Computed values

[GGA-PBEsol] tetragonal AgBiOSe in No. 129, (110) plane strained biaxially by +1.5%: calculated E_gap = 0.3 eV; vs lab value: unstrained AgBiOSe (P4/nmm): band gap 0.96 eV (powder, optical characterization)